Simulation summary

| crystal | symmetry | case | lab value | theory | volume [Å³ per atom] |
|---|---|---|---|---|---|
| rhombohedral Ge2SiC | #166 | at 0.5 GPa | - | GFN1-xTB (tight binding) | 19 |
| C12H12CrO6 | R3 | at 1 GPa | C12H12CrO6 (R3) at ambient pressure: volume 10.30 Å³/atom (293 K, diffraction) | PET-OMAD-S+D3(BJ) (machine-learned potential) | 9 |
| monoclinic SrAuO2 | #12 | -1.5% uniaxial strain along [010] | - | hybrid DFT (HSE06) | 16 |
| orthorhombic hafnium(IV) selenide (HfSe2) | #62 | - | - | optPBE-vdW | 21 |